[HSE] chalcopyrite ZnSnAs2 in I-42d, tetragonal: theoretical least direct gap = 0.70 eV; vs experiment: band gap = 0.7 eV (polycrystal, thermal gap from Arrhenius slope of high-temperature conductivity)
[HSE] rhombohedral ordered Na0.5Li0.5CuTe in R3m, rhombohedral: volume = 21.7 Å³ per atom
[HSE06+D3] La2I3Cl3 in P-6: theoretical least direct gap = 3.79 eV, density = 5.21 g/cm³, energy above competing phases = 22 meV/atom
[at 0 K, the Pockels tensor] monoclinic AlTaO4 in C2/m, monoclinic: largest clamped Pockels coefficient r = 0.00 pm/V, largest clamped n³r over the permittivity along the field = 0.00 pm/V, clamped n³r in the best direction = 0.0 pm/V